{"formula": "MgZn2O3", "sg": "P3m1", "case": "+1.5% biaxial strain in the (0001) plane, other dimensions held", "measured": "MgZn2O3 (alloy, P63mc): band gap 3.99 eV (film, optical transmission)", "xc": "DFT-r2SCAN", "computed Eg (direct) [eV]": 1.638}
{"formula": "zinc-blende CdTe", "sg": "F-43m", "case": "-1.2% uniaxial strain along [111]", "measured": "unstrained CdTe (zinc blende, F-43m): band gap 1.5 eV", "xc": "PW91", "computed Eg (direct) [eV]": 0.619}
{"formula": "β-moly disilicide", "sg": "P6222", "xc": "DFT-HSE06", "computed Eg (direct) [eV]": 1.124}
{"formula": "monoclinic hafnium dioxide", "measured": "smallest direct gap 5.61 eV (monoclinic, powder, 300 K, diffuse reflectance)", "xc": "LDA (VWN)", "computed Eg (direct) [eV]": 3.880}
{"formula": "wurtzite GaP", "sg": "P63mc", "measured": "GaP (P63mc): band gap 2.19 eV (nanostructure, film, 10 K, photoluminescence excitation)", "xc": "DFT-PBE", "computed Eg (direct) [eV]": 1.271}
{"formula": "Y2HfSiO7", "sg": "Cm", "case": "+1% uniaxial strain along [001], other dimensions held", "xc": "PBE0@PBE", "computed Eg (direct) [eV]": 7.333}
{"formula": "wurtzite lithium bromide", "case": "[1-100] axis strained uniaxially by -3%", "measured": "unstrained LiBr (NaCl structure, Fm-3m): band gap 7.95 eV", "xc": "B3PW91", "computed Eg (direct) [eV]": 6.621}
{"formula": "zinc-blende hafnium monocarbide", "xc": "GW (G₀W₀@LDA)", "remark": "doubtful: the step to a band edge, which was taken from another method's bands, may not hold here", "computed Eg (direct) [eV]": 0.705}